Formula & Space group & Case & Method & Remark & top zone-centre optical mode [1/cm] & measured \\
\hline
Y2InGaO6 & P-6m2 & - & GGA-PBEsol & without LO-TO splitting & 693 & - \\
Na2LiAsO4 & P-6m2 & - & revPBE & without LO-TO splitting & 780 & - \\
cassiterite (tin dioxide) & - & - & GGA-PBE & without LO-TO splitting & 706 & highest zone-centre phonon = 776 cm⁻¹ (rutile, B2g Raman) \\
TaWS4 & - & 2D slab & PET-MAD-S 1.6 (machine-learned potential) & without LO-TO splitting & 393 & - \\
In2Ga3AsN6 & P3m1 & - & PET-OMAD-S (machine-learned potential) & without LO-TO splitting & 688 & - \\
ordered Rb0.5Na0.5PbBr3 & P4/mmm & - & SevenNet-l3i5 (machine-learned potential) & without LO-TO splitting & 146 & - \\
KCdSb & P4/nmm & -0.75% [110] uniaxial strain & GGA-PBEsol & without LO-TO splitting & 144 & - \\
hexagonal Na3Sb & P63/mmc & +1.5% biaxial strain in the (0001) plane, other dimensions held & GGA-PBEsol & without LO-TO splitting & 202 & - \\
Be & P63/mmc & +1.6% biaxial strain in the (0001) plane & optB86b-vdW & without LO-TO splitting & 676 & - \\
WTeSe & - & sheet & DFT-LDA & without LO-TO splitting & 288 & - \\
ordered NbW0.5Mo0.5O4 & Pmmm & - & PET-OMat-S (machine-learned potential) & doubtful: it relaxed to a cell whose proportions differ from the given one's by over 8%; without LO-TO splitting & 634 & - \\
Au3CdNiSe4 & P-43m & - & SevenNet-0 (machine-learned potential) & without LO-TO splitting & 134 & - \\
ordered Cd0.2Hg0.8S & Imm2 & - & SevenNet-l3i5 (machine-learned potential) & without LO-TO splitting & 266 & - \\
3C-silicon carbide & - & ε_biax = +2% in the (001) plane & GGA-PBEsol & without LO-TO splitting & 768 & unstrained SiC (3C (zinc blende), F-43m): highest zone-centre phonon = 797.5 cm⁻¹ (292 K, FTIR reflectance) \\
cobalt & Fd-3m & - & DFT-LDA & without LO-TO splitting & 496 & - \\
Pb3Se2Te & P-3m1 & ε_biax = +0.75% in the (0001) plane & MACE-MPA-0 (machine-learned potential) & without LO-TO splitting & 165 & - \\